Simulation summary

OsNbO4 (P2_12_12) | r2SCAN meta-GGA | atomic volume 11.0 Å3/atom
MnNbP2O6 (P1) | r2SCAN+U+rVV10 (remark: the magnetic order is undecided) | maximum local magnetic moment 4.28 Bohr magnetons | μ_0M_s 0.00 T | absolute DOS spin polarization at EF 0.00 % | energy change from FM to the most stable non-FM ordering -4 meV per magnetic atom
Fe5BeB2 (I4/mcm) | r2SCAN meta-GGA | maximum local magnetic moment 2.41 Bohr magnetons | μ_0M_s 1.78 T | absolute DOS spin polarization at EF 11 % | energy change from FM to the most stable non-FM ordering 151 meV per magnetic atom
BaO (I-43d) | DD-r2SCANH with spin-orbit coupling | theoretical VBM–CBM gap 4.37 eV; vs measured: BaO (Fm-3m): band gap = 4.2 eV (single crystal)
MoB (I4_1/amd) | PBEsol+DMFT at 600 K with a fixed double counting | magnetic-ion contribution to the states at the poorer edge of the DMFT gap (0 if there is no gap or a wide band sets it) 0.00 %
TaN (P-6m2) | GGA-PBEsol | D_calc 15.27 g/cm³ | energy relative to competing phases 22 meV per atom | density of states at the Fermi energy 0.08 per eV per atom; vs measured: TaN (phase not stated): density = 13.8 g/cm³ (given as specific gravity)
Mg2Si3(BF4)4F12 (P3) | r2SCAN meta-GGA | atomic volume 14.0 Å3/atom
Ga3Al10O17 (R-3m) | r2SCAN meta-GGA | D_calc 3.97 g/cm³ | energy relative to competing phases 117 meV per atom | E_coh 5.96 eV atom⁻¹ | density of states at the Fermi energy 0.03 per eV per atom
CoZn (C2221) | r2SCAN meta-GGA | D_calc 8.43 g/cm³ | energy relative to competing phases 32 meV per atom | E_coh 3.12 eV atom⁻¹ | density of states at the Fermi energy 0.49 per eV per atom
MnS2 (Pnnm), no spin | r2SCAN+rVV10 | theoretical VBM–CBM gap 0.00 eV; vs measured: MnS2 (Pa-3): band gap = 2.0 eV (approximate value quoted from Zhou et al.)
antifluorite Li2S (Fm-3m) | derived from diffusion Monte Carlo on cohesion (with LDA's fixed nodes) and from the RPA on formation and cohesion (on r2SCAN's orbitals) | cohesive energy missed by the RPA 0.18 eV atom⁻¹
Mn4CuAl4Ge (P4/m) | r2SCAN meta-GGA | maximum local magnetic moment 3.15 Bohr magnetons | μ_0M_s 0.00 T | absolute DOS spin polarization at EF 0.00 % | energy change from FM to the most stable non-FM ordering -36 meV per magnetic atom
Ti4Te5 (P1) | r2SCAN+rVV10 | maximum local magnetic moment 1.19 Bohr magnetons | μ_0M_s 0.00 T | energy change from FM to the most stable non-FM ordering -32 meV per magnetic atom
Ba4CaGe (P4/nmm) | r2SCAN meta-GGA (remark: the magnetic order is undecided) | maximum local magnetic moment 0.07 Bohr magnetons | μ_0M_s 0.01 T
MnAgAs (P4/nmm) | r2SCAN meta-GGA | D_calc 7.35 g/cm³ | E_coh 3.19 eV atom⁻¹ | density of states at the Fermi energy 0.183 per eV per atom
Sr8Ti5Re3O24 (P4/m) | r2SCAN+U | ΔHf -3.07 eV atom⁻¹
V25O32 (P1) | r2SCAN+U | ΔHf -2.36 eV atom⁻¹
Be3AlCrVO8 (P21/m) | r2SCAN+U | D_calc 4.01 g/cm³
MnNBr (Pmmn) | r2SCAN+rVV10 | D_calc 4.96 g/cm³ | energy relative to competing phases 265 meV per atom | E_coh 3.82 eV atom⁻¹
TaMo2O6 (P4_2nm) | r2SCAN+U | maximum local magnetic moment 1.69 Bohr magnetons | μ_0M_s 0.00 T | energy change from FM to the most stable non-FM ordering -7 meV per magnetic atom
Zr2Se5 (P2_1/m) | r2SCAN+rVV10 | D_calc 5.79 g/cm³ | E_coh 5.00 eV atom⁻¹
CrSi4O11 (P2_1) | r2SCAN+U+rVV10 | bulk modulus K 36 GPa
W9Si5 (I4/mcm) | r2SCAN meta-GGA | net magnetization 0.00 μB per atom
Cu2HfO4 (P-1) | r2SCAN meta-GGA | ΔHf -2.03 eV atom⁻¹